Computed values

Compound & Space group & Case & Functional & Calculated minimum vertical band gap [eV] & experiment \\
\hline
SnO2(110) surface & I-42d, #122 & thickness t = 6.2 Å & r²SCAN & 2.087 & SnO2 (P42/mnm): band gap 3.6 eV (n-type) \\
orthorhombic ZnSiN2 & Pna2_1, #33 & - & HSE06@PBE & 5.199 & - \\
InAlO3 & C2/m & - & PBE0@PBE & 5.142 & - \\
ordered HgS0.5Se0.5(11-20) surface & P3m1, #156 & thickness t = 8.5 Å & HSEsol & 1.597 & - \\
LiIO3(10-10) surface & P6_3, #173 & thickness t = 4.7 Å & GGA-PBEsol & 4.327 & - \\
SiSn & Pmma & (001) surface, 18.3 Å film, hydrogen-capped & HSE & 0.699 & - \\
ZnSnS2 & R3m, #160 & - & PBE0@PBE & 2.203 & - \\
TaAlO4(010) surface & C2/c, #15 & thickness t = 15.0 Å & HSE06@PBE & 5.108 & - \\
β-GaS & - & - & DFT-LDA & 1.602 & smallest direct gap 3.05 eV (hexagonal) \\
PtS2 & P-3m1, #164 & atomically thin sheet, 4-layer & HSE & 1.626 & - \\
Ge5SiP6 & Cm, #8 & - & PBE0@PBE & 1.435 & - \\
alpha-cristobalite SiO2(001) surface & - & thickness t = 7.1 Å & DFT-LDA & 4.344 & bulk SiO2 (P42/mnm): optical gap 8.75 eV (single crystal, 290 K, optical absorption threshold) \\